{"formula": "V4Li2Na2Se5S3", "sg": "Cm, No. 8", "xc": "HSE06 hybrid DFT", "average volume per atom [Å³ per atom]": 16.6}
{"formula": "FeTlRb2O4", "sg": "I-4, No. 82", "xc": "HSE06 hybrid DFT", "remark": "not the ground state", "average volume per atom [Å³ per atom]": 18.9}
{"formula": "CoRb2F6", "sg": "Fm-3m, No. 225", "xc": "CHGNet 0.3.0 (machine-learned potential)", "average volume per atom [Å³ per atom]": 17.7, "expt.": "volume = 16.82 Å³/atom (diffraction)"}
{"formula": "Fe4Nb3ZrP4", "sg": "Pm, No. 6", "xc": "mBEEF", "average volume per atom [Å³ per atom]": 12.6}
{"formula": "GaFe2Y2", "sg": "P2/m, No. 10", "xc": "DFT-LDA", "average volume per atom [Å³ per atom]": 18.0}
{"formula": "MoTa", "sg": "P4/nmm, No. 129", "xc": "r2SCAN meta-GGA", "average volume per atom [Å³ per atom]": 16.7}
{"formula": "ZnLi2Si", "sg": "F-43m, No. 216", "xc": "GGA-PBEsol", "average volume per atom [Å³ per atom]": 13.3, "expt.": "ZnLi2Si (P-3m1): volume = 16.06 Å³/atom (diffraction)"}
{"formula": "PuCs2O2Cl4", "sg": "C2/m, No. 12", "xc": "GGA-PBEsol", "average volume per atom [Å³ per atom]": 29.8, "expt.": "volume = 29.50 Å³/atom (141 K, diffraction)"}
{"formula": "SnZrHf2O8", "sg": "P-42m, No. 111", "xc": "GGA-PBEsol", "average volume per atom [Å³ per atom]": 11.0}
{"formula": "PdNa2Se2", "sg": "Cmc21, No. 36", "xc": "MACE-MPA-0 (machine-learned potential)", "average volume per atom [Å³ per atom]": 23.4}
{"formula": "AgTiHfMg", "sg": "Cmm2, No. 35", "xc": "HISS+SOC", "average volume per atom [Å³ per atom]": 19.4}
{"formula": "RuTi2Si2", "sg": "P4/mbm, No. 127", "xc": "r2SCAN meta-GGA", "average volume per atom [Å³ per atom]": 14.5}
{"formula": "Pt3YAs", "sg": "I4mm, No. 107", "xc": "r²SCAN+SOC", "average volume per atom [Å³ per atom]": 18.2}
{"formula": "Cd2SSe", "sg": "Pmmn, No. 59", "xc": "GGA-PBEsol", "average volume per atom [Å³ per atom]": 21.0}
{"formula": "Mn4UP2", "sg": "P42/mnm, No. 136", "xc": "GGA-PBEsol", "average volume per atom [Å³ per atom]": 12.4}
{"formula": "SnGa4AlLa3O14", "sg": "P3, No. 143", "xc": "r2SCAN meta-GGA", "average volume per atom [Å³ per atom]": 13.3}
{"formula": "Pd2Ni3Rh", "sg": "P4/mmm, No. 123", "xc": "GGA-PBEsol", "average volume per atom [Å³ per atom]": 12.5}
{"formula": "Ni2VNb5", "sg": "P-4m2, No. 115", "xc": "GGA-PBEsol", "average volume per atom [Å³ per atom]": 15.3}
{"formula": "Au2GdSi2", "sg": "I4/mmm, No. 139", "xc": "PET-OMat-S (machine-learned potential)", "average volume per atom [Å³ per atom]": 19.0, "expt.": "volume = 18.30 Å³/atom (diffraction)"}
{"formula": "Sc2SnO2", "sg": "I4/mmm", "xc": "MACE-MPA-0 (machine-learned potential)", "average volume per atom [Å³ per atom]": 17.4}
{"formula": "TaHf2VC4", "sg": "R-3m, No. 166", "xc": "PET-OMAD-S (machine-learned potential)", "average volume per atom [Å³ per atom]": 11.0}
{"formula": "Tl2CO3", "sg": "C2/m, No. 12", "xc": "SevenNet-l3i5 (machine-learned potential)", "average volume per atom [Å³ per atom]": 20.5}
{"formula": "MoTiGe4", "sg": "F222, No. 22", "xc": "PET-OMAD-S (machine-learned potential)", "average volume per atom [Å³ per atom]": 15.1}
{"formula": "AuGaSe2", "sg": "P42/m", "xc": "SevenNet-0 (machine-learned potential)", "average volume per atom [Å³ per atom]": 34.2}
{"formula": "Sn4RhLa2", "sg": "Amm2, No. 38", "xc": "PET-MAD-S 1.6 (machine-learned potential)", "average volume per atom [Å³ per atom]": 27.0}
{"formula": "Lu3Au5", "sg": "P-62m", "xc": "optB88-vdW", "average volume per atom [Å³ per atom]": 21.3}
{"formula": "HgZnAs4", "sg": "F222, No. 22", "xc": "PET-OMAD-S (machine-learned potential)", "average volume per atom [Å³ per atom]": 23.0}
{"formula": "Bi3YC6N12", "sg": "R3, No. 146", "xc": "r2SCAN meta-GGA", "average volume per atom [Å³ per atom]": 17.5}
{"formula": "FePdOTe", "sg": "P4/nmm, No. 129", "xc": "CHGNet 0.3.0 (machine-learned potential)", "remark": "doubtful: it relaxed to a cell whose proportions differ from the given one's by over 8%", "average volume per atom [Å³ per atom]": 18.1}
{"formula": "Cd4AsSe2I", "sg": "I-4, No. 82", "xc": "GGA-PBEsol", "average volume per atom [Å³ per atom]": 30.2}
{"formula": "Y2CBr2", "sg": "C2/m, No. 12", "xc": "HSE06+D3", "average volume per atom [Å³ per atom]": 24.0}
{"formula": "AgPdCa4", "sg": "P4/mcc, No. 124", "xc": "r2SCAN meta-GGA", "average volume per atom [Å³ per atom]": 29.4}